LDA gives MnO (I-4m2) a crystal density of 5.214 g/cm³, a ⟨dNN⟩ of 1.947 angstrom, an a of 3.270 angstrom, a unit-cell edge length c of 4.226 angstrom and an average distance from the Mn site to its 4 nearest neighbors of 1.947 angstrom. Experiment gives MnO (manganosite, Fm-3m) a density of 5.4 g/cm³. SCAN predicts that Au4LaCsO8 (I-4) has a direction-averaged hole mass mh (harmonic mean) of 4.118 mₑ. GLLB-SC gives GeBi2Sb2Te7 (P-3m1) a calculated Eg of 0.60 eV. PBE gives B2 AlCo (Pm-3m) (under biaxial strain of +0.5% in the (001) plane) a cell volume per atom of 11.7 Å³ per atom. PBE gives Fe7Pd (Cmmm) (+2% uniaxial strain along [100]) a total magnetic moment per atom of 2.17 Bohr magnetons per atom. PBE gives NaCl-type CdS a cell volume per atom of 20.6 Å³ per atom. Experiment gives CdS (F-43m) a volume of 24.81 Å³/atom (diffraction). LDA gives an isolated sheet of BiAgPCl (both in-plane lattice constants changed by +2%) a strain energy of 3.308 meV atom⁻¹ and an avg. in-plane σ2D (tension > 0) of 0.622 N/m. PBE predicts that InSc2Y9N12 (C2/m) has a direction-averaged hole mass mh (harmonic mean) of 0.438 mₑ. PBEsol predicts that Na5Cd2As3 (I4/mmm) has a cell volume per atom of 23.3 Å³ per atom. r2SCAN+rVV10 gives ScAlN2 (Pna21) (remark: doubtful: it includes the strain energy of another functional's geometry) a structural energy difference relative to the C2/m form of -45.38 meV atom⁻¹. PBE gives Ti2SrBaO6 (Amm2) (under biaxial strain of +3% in the (001) plane) a calculated Eg of 1.72 eV. Experimentally, Ba0.5Sr0.5TiO3 (alloy, Pm-3m) has an optical gap of 3.2 eV (film, spin-coated at 8000 rpm on Si(100), annealed 850 C, reflectance Tauc plot). PBEsol predicts that corundum-type Ga2O3 has a cell volume per atom of 9.7 Å³ per atom. As measured, Ga2O3 (C2/m) has a volume of 10.44 Å³/atom (273 K, diffraction). PET-MAD-S 1.6 (machine-learned potential) predicts that ZrNbN2 (P4/mmm) (+0.75% uniaxial strain along [100]) has a strain energy of 0.488 meV atom⁻¹ and an axial stress under uniaxial loading (tensile positive) of 1.699 GPa. PBEsol predicts that HfZrTi4N6 (C2) (+1.12% shear strain between [001] and [010]) has a ⟨dNN⟩ of 2.119 angstrom, a shortest N nearest-neighbour distance of 2.087 angstrom and a distance from N to its farthest first-shell neighbor of 2.235 angstrom. revTPSS gives Zn3CdSSe3 (R3m) (-1% uniaxial deformation along [1-100]) a calculated Eg of 1.30 eV. PET-MAD-S 1.6 (machine-learned potential) predicts that ZrAl2BaO6 (P21/m) has a cell volume per atom of 13.9 Å³ per atom. CHGNet 0.3.0 (machine-learned potential) gives PdTe2 (P-3m1) (+3.6% biaxial strain in the (0001) plane) (remark: without LO-TO splitting) an ω_max(Γ) of 117 cm^-1. SevenNet-0 (machine-learned potential) predicts that Mo3W2 (C2/m) (-0.75% uniaxial deformation along [100]) has a strain energy of 0.243 meV atom⁻¹ and an axial stress under uniaxial loading (tensile positive) of -0.701 GPa. rVV10 gives Sc2Ge2Se5 (P-3m1) a direction-averaged hole mass mh (harmonic mean) of 0.629 mₑ, an isotropic shear modulus μ (Hill approximation) of 22.67 GPa, a modulus of elasticity (Hill average) of 57.73 GPa, a C11 of 94.03 GPa and a C12 of 27.25 GPa. PBE predicts that sigma-AlTa2 (P42/mnm) has a crystal density of 12.55 g/cm³, a ⟨dNN⟩ of 2.665 angstrom, an a of 9.934 angstrom, a unit-cell edge length c of 5.216 angstrom and an average Ta-site bond length (first coordination sphere) of 2.993 angstrom. In experiments on it, the density is 12.774 g/cm³ (X-ray) and a = 9.828, c = 5.232 Å (Nb2Al type). MACE-MPA-0+D3(BJ) (machine-learned potential) predicts that Hg6S2SeTe3 (Cm) (under biaxial strain of +1% in the (001) plane) has a strain energy of 0.781 meV atom⁻¹ and an average in-plane normal stress (+ tensile, − compressive) of 0.409 GPa. HSE06 gives GeSnO4 (Cmmm) (in the HfSnO4 lattice) a calculated Eg of 0.93 eV. PBE gives Al2Ga2N3As (P3m1) (+1% uniaxial deformation along [11-20]) an average transverse strain of -0.212 %. PET-OMat-S (machine-learned potential) gives NiFeMn (I4mm) (+2.25% uniaxial deformation along [001]) (remark: not the ground state) a cell volume per atom of 11.4 Å³ per atom.